First-principles data

At the LDA level, hexagonal beryllium titanium nitride BeTiN2 (space group P-6m2) (remark: doubtful; without LO-TO splitting) shows a highest zone-center phonon of 881 cm⁻¹.
According to GGA-PBEsol, rock salt lead telluride has a bulk modulus of 45 GPa. In the lab, it shows a bulk modulus of 41.1 GPa (NaCl type, single crystal, 298 K, ultrasonic).
At the rSCAN level, a sheet of Ge2MoCrTe6 (uniaxial strain of +2% in the sheet plane, transverse to the shortest primitive vector) shows an electron affinity of 4.83 eV.
At the GGA-PBE level, monoclinic LaScSi2O7 (space group C2) (at p = 8 GPa) shows a volume of 12.4 Å³ per atom.
At the r²SCAN level, a sheet of tin diselenide shows a theoretical smallest direct gap of 1.451 eV.
According to GGA-PBEsol, CaLaSn6 (space group P4/mmm) (-1% biaxial strain in the (110) plane) has a theoretical band gap of 0.00 eV.
At the rSCAN level, D022 VNi3 (space group I4/mmm) shows a density of states within about 0.2 eV of the Fermi level of 0.616 states/eV per atom and a mean Fermi velocity of 2.917 10⁵ m/s.
According to GGA-PBE, monoclinic cobalt nickel silicide CoNiSi4 (space group C2/m) (-4.5% equibiaxial strain in (010)) has a theoretical band gap of 0.00 eV.
At the LDA level, L10 NiFe (space group P4/mmm) (-0.75% uniaxial strain along [001]) shows a theoretical band gap of 0.00 eV.
According to PET-OMat-S (machine-learned potential), orthorhombic tantalum pentoxide (space group Pmmn) (+1.5% equibiaxial strain in (001)) has a volume of 14.5 Å³ per atom. In the lab, unstrained Ta2O5 (Pmmm) shows a volume of 12.73 Å³/atom (diffraction).
According to PET-OMat-S (machine-learned potential), trigonal SnSi2Ge3 (space group P3m1) has a volume of 24.4 Å³ per atom.
According to vdW-DF, trigonal SnGe2C (space group P3m1) has a volume of 22.0 Å³ per atom.